Calculated properties

ZrGeTe3Se in P21/m
functional: HSE06
theoretical bandgap: 0.42 eV

LaSiAsO6 in P312
functional: HSE06
theoretical E_g^dir: 6.50 eV

Zn2GeS4 in I-4
functional: HSE06
theoretical E_g^dir: 3.11 eV

CsZnSb2 in P21/c, temperature: 300
functional: Boltzmann equation in PET-MAD, on a structure that the potential relaxed and DFT didn't
direction-averaged lattice thermal conductivity at 300 K from the phonon BTE with a machine-learning interatomic potential: 0.38 W/m·K
lattice thermal conductivity (LTC) along the highest-LTC direction, MLFF-based BTE, 300 K: 0.49 W/m·K
lattice contribution to the thermal conductivity at 300 K, minimized over direction (Boltzmann equation, ML interatomic potential): 0.20 W/m·K
κ_L,max/κ_L,min at 300 K (MLIP, BTE): 2.41
orientation-averaged phonon thermal conductivity at 300 K excluding phonon-isotope scattering (BTE with MLIP force constants): 0.38 W/m·K
average fractional linewidth Γ/ω at T = 300 K from the phonon BTE with an ML potential: 4.6 %

(H3O)Ge2HBr2 in R3m
functional: r2SCAN+rVV10
separation ΔE between the top valence band and the next lower band at the hole band edge: 0.00 eV
minimum CB to CB+1 separation ΔE_min around the CBM: 2.42 eV
closest approach in energy of the top valence band to the next lower band around the VBM: 0.00 eV
average in-plane m_e*: 0.05 mₑ

Hf2N2Se in Immm
functional: r2SCAN+rVV10
formation energy: -1.91 eV per atom

Ge3Si2O(PO4)6 in P-31c
functional: r2SCAN
strongest IR peak position (770–1250 cm⁻¹): 1116 cm⁻¹
fraction of the full-spectrum IR intensity in the strongest line between 770 and 1250 cm⁻¹: 12 %
IR intensity of the strongest mode between 770 and 1250 cm⁻¹: 3769 km/mol per formula unit
summed intensity of all IR-active modes within 770–1250 cm⁻¹ per unit volume: 48.86 km/mol per Å³

SrMnSbF in P4/nmm
functional: r2SCAN
electron effective mass m*: 2.18 mₑ

TiGaPo in P4/nmm
functional: r2SCAN+rVV10
average volume per atom: 21.0 A^3/atom

Li2MgSn2 in I4/mmm
functional: r2SCAN
average volume per atom: 20.5 A^3/atom

RuOsGe2Si in Pbcn
functional: r2SCAN+rVV10
formation energy: -0.33 eV per atom

CaPbO3 in Pna21, no spin
functional: r2SCAN
formation energy: -1.95 eV per atom

ordered Cs1.5Rb0.5O in R-3m
functional: r2SCAN+rVV10 with independent particles and r2SCAN+rVV10's gap
ion-clamped dielectric constant within the independent-particle approximation (IPA): 4.38
variation of the optical absorption onset with polarisation: 0.18 eV

ordered K0.5Na0.5NbN2 in I-4
functional: HSE06
total magnetic moment per atom: 0.00 μ_B/atom

RbK3Nb4N8 in P-4
functional: HSE06
total magnetic moment per atom: 0.00 μ_B/atom

SrTiN2 in I-42d
functional: r2SCAN
average volume per atom: 15.6 A^3/atom

K2InSb2 in C2/m
functional: r2SCAN+rVV10
formation energy: -0.47 eV per atom

NbS in P-6m2
functional: r2SCAN
line resistivity at 8 nm linewidth and 300 K (square cross-section, r2SCAN): 18.7 μΩ-cm

orthorhombic ZnSb in Pbca
functional: r2SCAN+rVV10
electric field gradient V_zz at the Sb site: 20.44 10²¹ V/m²
Sb quadrupolar asymmetry parameter η_Q: 0.55
highest ¹²¹Sb NQR frequency: 76.43 MHz

Mg2Pt in Fm-3m
functional: r2SCAN+rVV10
formation energy: -0.60 eV per atom
experiment: Mg2Pt (I4/mcm): formation enthalpy = -195.6 kJ/mol, or -0.6758 eV/atom (powder, 298 K, solution calorimetry in tin)

RbCdScSe3 in Cmcm
functional: r2SCAN, of the electrons alone, at long wavelengths
optical anisotropy Δn: 0.493
refractive index: 2.402

NaSn2SbS4 in Cm
functional: r2SCAN
average volume per atom: 25.4 A^3/atom

ZnHfSe3 in Cmc21
functional: a calculation of effective masses (r2SCAN on HSE06+D3's structure, without spin-orbit coupling)
direction-averaged hole mass: 0.89 mₑ
electron density-of-states effective mass: 1.72 mₑ
smallest principal value of the conduction-band effective mass tensor: 0.28 mₑ
heaviest principal electron mass: 3.05 mₑ
energy separation to the next conduction band at the CBM: 0.34 eV
density of states effective mass of holes m_dh: 2.01 mₑ

Ba3HfS5 in I4/mcm
functional: r2SCAN+rVV10 with independent particles and HSE06's gap
ion-clamped dielectric constant within the independent-particle approximation (IPA): 5.63
variation of the optical absorption onset with polarisation: 0.61 eV
maximum theoretical power conversion efficiency (PCE) of a solar absorber layer 500 nm thick: 16.0 %
optical absorption coefficient α at 589 nm: 0.00 per μm